* Pb4 S2 Se1 Te1 (space group R3m), ordering with R3m symmetry, 10% of pairs unlike: MS-PBEl (remark: doubtful: it includes the strain energy of another functional's geometry) total energy with respect to the R-3m configuration with 40% unlike-atom pairs -0.688 meV per atom
* Pt (space group Fm-3m), uniaxial strain ∥ [001]: -3.6%, transverse dimensions constant: r2SCAN mean NN distance 2.739 Å, minimum first-shell distance around Pt 2.739 Å, largest Pt–ligand distance in the first coordination shell 2.789 Å
* Ba3Sn5 (space group Cmcm), +2% biaxial strain in the (001) plane: r2SCAN average volume per atom 36.6 A^3/atom; vs experimental value: unstrained Ba3Sn5 (Cmcm): volume = 34.51 Å³/atom (diffraction)
* Li2 S6 Si1 Tl2 (space group Cc): r2SCAN+SOC formation energy -0.79 eV/atom
* Ni2GeO4 (space group Fd-3m), -3% uniaxial strain along [110]: HSE06 theoretical E_gap 3.88 eV
* As1 Br1 Cl2 Mn3 (space group Pm): PBEsol mass per unit volume 3.398 g cm⁻³, mean NN distance 2.420 Å, lattice parameter a 6.722 Å, b lattice parameter 3.834 Å, c 7.404 Å, β angle of the conventional unit cell 90.24 deg
* alpha-CO (space group P213), -2.4% uniaxial strain along [001]: rev-vdW-DF2 (remark: doubtful: two programs disagree under rev-vdW-DF2) average volume per atom 21.0 A^3/atom
* Au4 Mn1 Se4 (space group I-42m): HSE06 average DOS within approximately ±0.2 eV of the Fermi level 0.392 states/eV per atom, DOS spin polarization near E_F 28.55 %, largest on-site spin moment 4.466 Bohr magnetons
* Cs1 P1 Rb1 Sb1 Zn2 (space group P-3m1): AM05 average volume per atom 31.3 A^3/atom
* CdHgO2 (space group I-42d): r2SCAN formation energy -0.70 eV/atom
* Ni2 Si2 Zr1 (space group I4/mmm), (001) in-plane biaxial strain of +1%: PBEsol+DMFT theoretical E_gap 0.00 eV
* Hf2TaFe4Ge4 (space group Immm): r2SCAN (remark: doubtful) formation energy -0.26 eV/atom
* PdCu4 (space group C2/m): EAM (force field) (remark: without LO-TO splitting) highest-frequency Γ mode without LO–TO splitting 245 1/cm
* UGa2 (space group P6/mmm): PBEsol (remark: doubtful: the cell's symmetry or starting geometry may have kept it from a lower structure; without LO-TO splitting) highest-frequency Γ mode without LO–TO splitting 181 1/cm
* Sr3SiO (space group Pnma), +2.4% biaxial strain in the (001) plane: PBEsol+D3(BJ) theoretical minimum vertical band gap 0.325 eV; vs experimental value: Sr3SiO (Pnma): optical gap = 0.84 eV (from a Tauc plot for a direct gap, at room temperature, by diffuse reflectance, on a pressed powder)
* Al1 As3 Ga4 P2 (space group Imm2): PBEsol theoretical E_gap 1.08 eV
* AgSbTe2 (space group R-3m): WC bulk modulus B 67 GPa; vs experimental value: AgSbTe2 (rocksalt (B1), disordered Ag/Sb, Fm-3m): bulk modulus = 45 GPa (powder, 300 K, high-pressure X-ray diffraction)
* Ca1 Mo1 O3 (space group I4/mcm): vdW-DF2 theoretical E_gap 0.00 eV
* Ni3 Si1 (space group Pm-3m): r2SCAN elastic constant C44 150.1 GPa, ν_H 0.287, speed of sound (longitudinal, polycrystalline) 7.009 km s⁻¹, transverse sound velocity v_t of the polycrystalline aggregate 3.833 km s⁻¹, Debye characteristic temperature from elastic data 583.0 K
* C10H7F2N3O (space group P-1): HSE06+D3 lattice parameter a 4.681 Å, b lattice parameter 9.726 Å, c 10.64 Å, mass per unit volume 1.585 g cm⁻³, mean NN distance 1.185 Å, minimum first-shell distance around N 1.318 Å
* Cd1 Se4 Te2 Zn5 (space group P31m): PBEsol reciprocal of the direction-averaged inverse hole effective mass 0.222 m₀
* LiNbO3-type ZnGeO3 (space group R3c): PBEsol photon energy at which the absorption coefficient reaches 10 μm⁻¹ 3.485 eV, reflectance R at λ = 589 nm 15.92 %, real part of the complex refractive index at 589 nm 2.328, k at 589 nm 0.018, real part of the complex refractive index at 193 nm 2.301, k at 193 nm 0.701
* C4H5NO4S (space group P-1): rVV10 reciprocal of the direction-averaged inverse hole effective mass 4.326 m₀
* Hf1 S4 Sn1 (space group P2/m): RPA@r2SCAN formation energy -1.17 eV/atom